LiCu5 [P6/mmm] was studied in DFT (PBE), where its volume per atom equals 14.2 A^3/atom. Mo2SSe3 [P-3m1] was studied in PBE+D3(BJ), where its volume per atom equals 19.1 A^3/atom. cubic perovskite rubidium tribromoplumbate was studied in r2SCAN meta-GGA, where its volume per atom equals 41.4 A^3/atom. Within DFT (PBEsol), VWSe4 [Cmmm] is found to have a volume per atom of 20.3 A^3/atom. Ba2ZrSnO6 [P4/mmm] ([100] axis strained uniaxially by +1%) was studied in WC, where its volume per atom equals 14.6 A^3/atom. wurtzite copper monochloride [P63mc] was studied in DFT (PBE), where its volume per atom equals 20.0 A^3/atom. Experiment gives it a volume of 21.25 Å³/atom (diffraction). Pd3Ni5Si8 [Cm] (-1.5% uniaxial strain along [001]) was studied in PET-OMat-S (machine-learned potential), where its volume per atom equals 13.2 A^3/atom. Within MACE-MPA-0+D3(BJ) (machine-learned potential), SrMgHfTiO6 [F-43m] is found to have a volume per atom of 12.5 A^3/atom. YAlN2 [P3m1] was studied in DFT (PBEsol), where its volume per atom equals 14.1 A^3/atom. Within GFN1-xTB (tight binding), InGa3N3Sb [P3m1] (+2% biaxial strain in the (0001) plane) is found to have a volume per atom of 16.0 A^3/atom. Au2Cu2In3Sn [Pmm2] (-0.5% biaxial strain in the (001) plane) was studied in r2SCAN meta-GGA, where its volume per atom equals 19.4 A^3/atom. Within DFT (PBEsol), paraelectric LiNbO3 [R-3c] (at 4 GPa) is found to have a volume per atom of 10.3 A^3/atom. Experimentally, LiNbO3 (R-3c) at ambient pressure has a volume of 10.29 Å³/atom (diffraction). GaAlP2 [P-4m2] was studied in MS2, where its volume per atom equals 20.3 A^3/atom. Within PET-OMAD-S (machine-learned potential), tetragonal anhydrous beryllium sulfate (at a pressure of 6 GPa) is found to have a volume per atom of 10.2 A^3/atom. As measured, BeSO4 (I-4) at ambient pressure has a volume of 11.59 Å³/atom (diffraction). AuGaOTe [R3m] (at a pressure of 2 GPa) was studied in MACE-MPA-0 (machine-learned potential), where its volume per atom equals 19.3 A^3/atom. Ta3Ti2C5 [C2/m] (+0.75% uniaxial strain along [010]) was studied in DFT (PBEsol), where its volume per atom equals 10.6 A^3/atom.